crystal & symmetry & case & theory & result & experiment \\
\hline
half-Heusler HfNiSn & F-43m & at 8 GPa & PET-OMAD-S (machine-learned potential) & V/N 17.4 Å^3/atom & HfNiSn (F-43m) at ambient pressure: volume 18.77 Å³/atom (diffraction) \\
rubidium iodide & #221 & on the lattice of CsI & GGA-PBEsol & computed band gap 3.15 eV & unstrained RbI (rocksalt, Fm-3m): band gap 6.1 eV \\
InGaAlN3 & P3m1 & - & DFT-LDA & average electron effective mass 0.14 m_0 & - \\
BN & Fmm2 & +3% biaxial strain in the (010) plane & rev-vdW-DF2 & longest center-to-vertex distance in the B coordination polyhedron 1.494 Å; εzz (z normal to the (010) plane) 0.136 % & - \\